Nb$_2$O$_5$ in Pmmn | r²SCAN (remark: doubtful) | mean distance to the closest neighbouring atom 1.855 Å
MgSnO$_2$ in P2$_1$/m | r2SCAN+rVV10 | volume 15.7 Å3/atom
β-quartz GeO$_2$ | PBE+D3(BJ) | volume 16.6 Å3/atom; vs experiment: GeO2 (P42/mnm): volume 9.26 Å³/atom (diffraction)
WC-type TaN, at 6 GPa | LDA | volume 10.2 Å3/atom; vs experiment: TaN (P-6m2) at ambient pressure: volume 10.78 Å³/atom (diffraction)
ScLaMgO$_4$ in I4mm, at 8 GPa | LDA | calculated band-gap energy 2.62 eV
PtNa$_2$H$_4$ in I4/mmm | PBE0@PBE | calculated band-gap energy 3.98 eV
AlPbS$_2$F in P4/mmm | LDA | elastic stiffness c44 57.40 GPa
NiAs-type MoN, +1.2% uniaxial strain along [0001] | r²SCAN | calculated band-gap energy 0.00 eV; vs experiment: unstrained MoN (hexagonal, ordered, P63mc): band gap 0 eV (a metal, no gap)
BaSrTi2O6 in Cm, -1.5% uniaxial strain along [010] | PBEsol | d$_{max}$ from Ti to its first coordination shell 2.151 Å | average lateral strain 0.616 %
TaSTe in F$\bar{4}$3m, on the lattice of ReSTe | PET-OMat-S (machine-learned potential) | aggregate compressional wave velocity V$_P$ 3.334 km/s | polycrystalline shear wave velocity 1.166 km/s | Debye temperature from elastic constants 141.3 K
Ni$_2$FeMn in C2/m, +1% uniaxial strain along [100] | AM05 (remark: not the ground state) | total magnetic moment per atom 1.42 μB/atom
GaIn$_3$P$_4$ in P$\bar{4}$m2, -0.8% biaxial strain in the (001) plane | PBE | calculated band-gap energy 0.59 eV; vs experiment: In0.75Ga0.25P (P63mc): band gap 1.6 eV (nanostructure, 10 K, photoluminescence assigned to band-to-band emission)
ZnMn5Ir2 in Amm2 | PBE (remark: doubtful) | calculated density 11.74 g/cm^3 | mean distance to the closest neighbouring atom 2.578 Å | lattice constant a 4.247 Å | b-axis lattice constant 5.224 Å | unit cell dimension c 9.239 Å | avg. NN distance at the Zn site (12 neighbors) 2.635 Å
Mo$_2$ZrHfO$_8$ in Pmmm | BLYP | total magnetic moment per atom 0.33 μB/atom
C54 TiSi2 in Fddd, +2.25% uniaxial strain along [010], other dimensions held | PBEsol | mean distance to the closest neighbouring atom 2.527 Å | minimum distance from Si to its nearest neighbors 2.520 Å | d$_{max}$ from Si to its first coordination shell 2.814 Å
Ni$_8$Gd$_3$Sb$_4$ in Fm$\bar{3}$m | PBE+U | volume 17.0 Å3/atom
InAl2GaS6 in R3 | LDA | effective mass of electrons 0.16 m0
Ga$_2$InAlO$_6$ in P$\bar{3}$m1 | MACE-MPA-0 (machine-learned potential) | G$_H$ 70.99 GPa | VRH Young's modulus 187.7 GPa | elastic stiffness c11 268.4 GPa | elastic stiffness c12 174.9 GPa | elastic stiffness c13 106.2 GPa | elastic stiffness c33 273.3 GPa
C$_5$Si in P3m1, +1.5% biaxial strain in the (0001) plane, other dimensions held | PBEsol | effective mass of electrons 0.42 m0
ReTaS$_4$ in P$\bar{6}$m2, on the lattice of TaReSe4 | rev-vdW-DF2 | mean distance to the closest neighbouring atom 2.469 Å | avg. NN distance at the S site (3 neighbors) 2.469 Å
SnZrBa$_2$O$_6$ in P4/mmm | PBE | ΔH$_f$ -2.74 eV per atom
Cd$_3$Au in Pm$\bar{3}$m | PET-OMAD-S (machine-learned potential) | volume 19.1 Å3/atom; vs experiment: Cd3Au (P63cm): volume 20.38 Å³/atom (diffraction)
WSeS, free-standing 2D crystal | GFN1-xTB (tight binding) | harmonic average of the effective mass of holes over crystal directions 0.770 m0
cubic AlF$_3$, -1% biaxial strain in the (001) plane | LDA | volume 11.2 Å3/atom; vs experiment: unstrained AlF3 (R-3c): volume 10.90 Å³/atom (diffraction)
SnTiSr$_2$O$_6$ in I4/m, -0.8% uniaxial strain along [001] | PBEsol | average lateral strain 0.244 %
SrTaO3 in Pm-3m, on the lattice of BaTaO3 | MACE-MPA-0 (machine-learned potential) | aggregate compressional wave velocity V$_P$ 5.383 km/s | polycrystalline shear wave velocity 2.804 km/s | Debye temperature from elastic constants 386.4 K
SiGe in P6$_3$/mmc | PBE | ΔH$_f$ 0.38 eV per atom
Al$_2$Ga$_2$N$_3$P in P3m1 | PBE | lattice constant a 3.319 Å | unit cell dimension c 11.05 Å | calculated density 4.198 g/cm^3 | mean distance to the closest neighbouring atom 1.999 Å
Cd6SSe5 in P3m1, +1.12% shear strain between [0001] and [11-20] | PBE | mean distance to the closest neighbouring atom 2.653 Å | minimum distance from Se to its nearest neighbors 2.673 Å | d$_{max}$ from Se to its first coordination shell 2.692 Å
Nb$_3$Ta in Fm$\bar{3}$m, on the lattice of TaW3 | PBEsol (remark: without LO-TO splitting) | highest phonon wavenumber at q = 0 (without LO–TO splitting) 246 1/cm
CdMg in P3m1, +3% biaxial strain in the (0001) plane | PBE | volume 23.0 Å3/atom; vs experiment: unstrained CdMg (Pmma): volume 21.31 Å³/atom (diffraction)
Al$_2$Ni in P$\bar{3}$m1, +0.5% biaxial strain in the (0001) plane | PBEsol | minimum optical phonon frequency ω$_{min}$ at the Γ point (imaginary modes negative) 170.6 1/cm